Simulation summary

Task: estimate the HISS result for zinc incorporated on the copper sublattice in NbCuAl2 (P4/mmm, No. 123) (1 out of 8).
Answer: DOS within ~0.4 eV of E_F 0.180 states/eV per atom

Task: estimate the r2SCAN meta-GGA result for a neutral vacant cobalt site in CoCu6Al (P4/mmm, No. 123) (32-site supercell) (remark: doubtful).
Answer: total spin moment m_s of the cell 1.477 μ_B

Q: What does vdW-DF-C09 give for a neutral vacant cadmium site (site 1 of 2) in PbCd2Hg2Se5 (P1, No. 1) (vs. pure elements, 30 atoms/cell) (remark: doubtful: it includes the strain energy of another functional's geometry)?
A: The E_f is 2.33 eV.

Task: estimate the r2SCAN meta-GGA result for silver incorporated on the nickel sublattice in Cu3Au-type Ni3Sn (1 out of 24).
Answer: DOS within ~0.4 eV of E_F 0.643 states/eV per atom

Task: estimate the DFT (PBEsol) result for EuHg3 (P63/mmc, No. 194) (remark: not the ground state).
Answer: C33 88.62 GPa, C44 16.35 GPa, largest on-site spin moment 6.826 μ_B, isotropic Poisson ratio (VRH) 0.386, longitudinal acoustic velocity (polycrystalline average) 2.300 km s⁻¹ and polycrystalline transverse sound velocity 0.992 km s⁻¹

Q: What does DFT-LDA give for silver incorporated on the cobalt sublattice in L12 TaCo3 (Pm-3m, No. 221) (1 out of 24) (remark: doubtful: it includes the strain energy of another functional's geometry)?
A: The substitution energy is 1.81 eV.

Q: What does HSE06 hybrid DFT give for zinc incorporated on the indium sublattice in La6In2NO (Fm-3m, No. 225) (1 out of 8)?
A: The DOS within ~0.4 eV of E_F is 0.430 states/eV per atom.

Q: What does DFT (PBEsol) give for the (110) surface of Sc5Co4Pd (P4/mmm) (4.3 Å film)?
A: The surface energy σ is 1.58 J m⁻².

Task: estimate the r2SCAN meta-GGA result for Pb5SnTe6 (C2/m, No. 12).
Answer: a 7.973 angstrom, lattice parameter b 13.81 angstrom, unit-cell edge length c 7.973 angstrom, crystal density 7.705 g/cm³, ⟨d_NN⟩ 3.230 angstrom and β (conventional cell) 109.5 deg

Q: What does EAM (force field) give for CoPt8 (I4/mmm, No. 139)?
A: The C44 is 92.54 GPa, the isotropic Poisson ratio (VRH) is 0.382, the longitudinal acoustic velocity (polycrystalline average) is 4.337 km s⁻¹, the polycrystalline transverse sound velocity is 1.894 km s⁻¹ and the θ_D from the mean sound velocity is 260.8 K.

Task: estimate the optB86b-vdW result for the MgCu2Se2(11-20) surface (R-3m, No. 166) (film thickness 11.7 Å).
Answer: CBM depth below vacuum 4.55 eV

Q: What does r2SCAN meta-GGA give for a (11-20) surface slab of SrAl2H2 (about 14 Å thick, with chlorine in place of the outermost hydrogen)?
A: The workfunction is 4.34 eV.

Task: estimate the DFT (PBEsol) result for the (101) surface of Zr4AuGe (P4/mcc) (6.3 Å film).
Answer: DOS within ~0.2 eV of E_F 1.270 states/eV per atom

Task: estimate the MACE-MPA-0 (machine-learned potential) result for neutral interstitial hydrogen in Zr6CoSe2 (P31m, No. 157) (vs. pure elements, 27 atoms/cell).
Answer: E_f -0.44 eV

Task: estimate the r2SCAN+rVV10 result for aluminum incorporated on the carbon sublattice in Y2CN2O2 (P63/mmc, No. 194) (1 out of 6).
Answer: computed widest gap in the density of states around E_F 2.897 eV and computed energy separation between the highest filled and lowest empty states 0.000 eV

Q: What does DFT (PBEsol) give for a neutral tellurium-on-hafnium antisite defect (11-fold site) in Hf6PtTe2 (P31m, No. 157) (27-site supercell)?
A: The DOS within ~0.4 eV of E_F is 0.644 states/eV per atom.

Task: estimate the optB88-vdW result for a neutral vacant selenium site (site 5 of 5) in W3MoS3Se5 (P3m1, No. 156) (36-site supercell).
Answer: computed widest gap in the density of states around E_F 0.329 eV and computed energy separation between the highest filled and lowest empty states 0.329 eV

Q: What does HSE06 hybrid DFT give for Cu substituting for Rh (site 3 of 3) in Ru5Rh3Pt2 (P3m1) (16.7% Cu)?
A: The DOS within ~0.4 eV of E_F is 0.825 states/eV per atom.

Task: estimate the HSE06 hybrid DFT result for NaSi3Ge3 (Cmc21, No. 36).
Answer: ΔE_f 0.07 eV/atom

Q: What does r2SCAN meta-GGA give for a (10-10) film of La3CoAl3Si2 (about 12 Å thick (on the ordered crystal's own axes), with Lu for the outermost La)?
A: The DOS within ~0.2 eV of E_F is 0.495 states/eV per atom.

Q: What does DFT (PBEsol) give for the HfPtAl(10-10) surface (P-62m, No. 189) (film thickness 12.3 Å)?
A: The workfunction is 4.14 eV.

Task: estimate the DFT (PBEsol) result for Ta11NbSe48I4 (P2).
Answer: hole effective mass (harmonic mean over directions) 0.793 m0, isotropic shear modulus μ (Hill approximation) 8.16 GPa, Young's modulus (Voigt–Reuss–Hill average) 21.88 GPa, largest normal-mode wavenumber at the simulation cell's Brillouin-zone center 307.1 cm^-1, isotropic Poisson ratio (VRH) 0.341 and longitudinal acoustic velocity (polycrystalline average) 2.315 km s⁻¹

Task: estimate the PET-OMat-S (machine-learned potential) result for NiFe (I41/amd).
Answer: cell volume per atom 11.3 A^3/atom
Measurements on NiFe (P4/mmm) find a volume of 11.49 Å³/atom (diffraction).

Task: estimate the HSE06 hybrid DFT result for mercury incorporated on the aluminum sublattice (site 2 of 3) in La2PtCu3Al4 (C222, No. 21) (1 out of 12).
Answer: substitution energy 0.52 eV

Task: estimate the PET-OMat-S (machine-learned potential) result for the potassium azide(11-20) surface (R-3m, No. 166) (film thickness 4.1 Å).
Answer: surface energy σ 0.14 J m⁻²

Task: estimate the r2SCAN meta-GGA result for antimony incorporated on the vanadium sublattice in CsCl-type VRu (1 out of 16).
Answer: DOS within ~0.4 eV of E_F 0.991 states/eV per atom, spin polarization near the Fermi level 60.37 %, total spin moment m_s of the cell 12.27 μ_B and largest on-site spin moment 1.169 μ_B

Q: What does DFT (PBEsol) give for the (110) surface of Ti2VSn (P4/mmm) (11.7 Å film)?
A: The DOS within ~0.2 eV of E_F is 1.152 states/eV per atom.

Task: estimate the r2SCAN meta-GGA result for Co substituting for Pt (site 2 of 4) in Ca2HfPt7P3 (F222) (1 in 14).
Answer: a 5.698 angstrom, lattice parameter b 5.701 angstrom, unit-cell edge length c 27.02 angstrom, average distance from the dopant site to its 3 nearest neighbors 2.138 angstrom and per-atom volume change ΔV/V_0 -1.825 %

Q: What does HSE06 hybrid DFT give for a neutral vacant tellurium site (next to 1 Mo and 2 V) in Mo3VS4Te4 (Imm2, No. 44) (vs. pure elements, 24 atoms/cell) (remark: doubtful: it includes the strain energy of another functional's geometry)?
A: The E_f is 1.31 eV.

Q: What does DFT-LDA give for zinc indium selenide (P3m1, No. 156) (remark: doubtful: it includes the strain energy of another functional's geometry)?
A: The ΔE_f is -0.49 eV/atom.

Task: estimate the r2SCAN+rVV10 result for a neutral vacant boron site in NbPtB (Cmcm, No. 63) (vs. pure elements, 30 atoms/cell) (remark: doubtful: it includes the strain energy of another functional's geometry).
Answer: E_f 2.52 eV

Q: What does HSE06 hybrid DFT give for a neutral vacant aluminum site in Pd8InAl2 (P-1, No. 2) (33-site supercell) (remark: doubtful: the average over energy may be far from the value at the Fermi level itself, and can even change the other way)?
A: The DOS within ~0.4 eV of E_F is 0.286 states/eV per atom.